Calculated properties

formula  symmetry  system  theory  remark  result  measured
MoWS₄  P6̄m2  neutral S-on-Mo antisite, 24 atoms/cell  PBE  -  calculated maximum bandgap in the neighbourhood of the Fermi energy 0.346 eV; calculated energy gap between occupied and unoccupied states 0.026 eV  undoped MoWS4 (alloy, P63/mmc): band gap = 1.4 eV (photoluminescence at ambient conditions)
(101̄0)-oriented wurtzite BP surface  P6₃mc  16.5 Å slab  rSCAN  doubtful: it includes the strain energy of another functional's geometry  surface energy γ 1.61 J m⁻²  -
HfZr₂SnSe₈  C2/m  2D form, layer number N = 1  LDA  -  ionization potential (IP) 5.87 eV  -
HfZr2Se6  R-3  sheet, 3 layers  r2SCAN+D3(BJ)  -  me* 0.41 m0  -